First-principles data

NbP [I4_1md] | PBEsol | lowest Γ-point phonon frequency excluding acoustic modes (imaginary reported as negative) 180.0 cm-1
ordered FeSe0.75Te0.25 [Pmm2], (001) plane strained biaxially by +2% | PBEsol | cell volume per atom 15.8 Å3/atom
CuAu-ordered CuInSe2, pressurized to 1 GPa | HSEsol | computed Eg^dir 0.631 eV [measured: CuInSe2 (chalcopyrite, I-42d) at ambient pressure: band gap 1.02 eV (approximate)]
ZnSiAs2 [P3m1] | PBE | mean density of states in a window of roughly ±0.2 eV centred on EF 0.217 states/eV per atom | average vF 3.466 10⁵ m/s
SnSi5C6 [R3], (0001) plane strained biaxially by +1.6% | PBE+D3(BJ) | average electron effective mass 0.33 m₀
Ga2TeSe [R3m], -3.6% biaxial strain in the (0001) plane | LDA (remark: without LO-TO splitting) | highest-frequency Γ mode without LO–TO splitting 314 cm-1
CdI2-type HfS2 | LDA (VWN) | computed Eg^dir 1.614 eV
CuCdS2 [P-4m2], at 4 GPa | MACE-MPA-0 (machine-learned potential) | cell volume per atom 20.4 Å3/atom
NaNbSe2 [P6_3/mmc], (0001) plane strained biaxially by -2.4% | MACE-MPA-0 (machine-learned potential) | cell volume per atom 20.1 Å3/atom [measured: unstrained NaNbSe2 (P63/mmc): volume 20.10 Å³/atom (diffraction)]
BaTi3O6 [P4/mmm], at 12 GPa | PBEsol (remark: doubtful: the run may have ended in a false, metastable or unconverged electronic or spin state) | mean density of states in a window of roughly ±0.2 eV centred on EF 0.515 states/eV per atom | spin polarisation of the electronic states near the Fermi level 70.79 %
ScBiO2Te [I4mm], (110) plane strained biaxially by -2% | PET-OMAD-S (machine-learned potential) | lowest Γ-point phonon frequency excluding acoustic modes (imaginary reported as negative) 80.25 cm-1
CSi2O6 [C2] | GW (G₀W₀@PBE) | computed Eg^dir 9.448 eV
TiAgAl [P3m1], on the lattice of TiCuAl | MACE-MPA-0 (machine-learned potential) | bulk modulus B0 169 GPa
Sb2S3, atomically thin sheet | PBE | IP 5.51 eV
CoZnTe2 [P-4m2], (001) plane strained biaxially by +1.5% | CHGNet 0.3.0+D3(BJ) (machine-learned potential) | maximum phonon frequency at Γ (simulation cell) 209.3 cm-1 | E_strain 1.201 meV atom⁻¹ | average in-plane stress (tensile positive) 0.384 GPa
GaTaO4 [P1] | PBE (remark: doubtful: it includes the strain energy of another functional's geometry) | configurational energy (P3121 ordering taken as zero) -38.52 meV atom⁻¹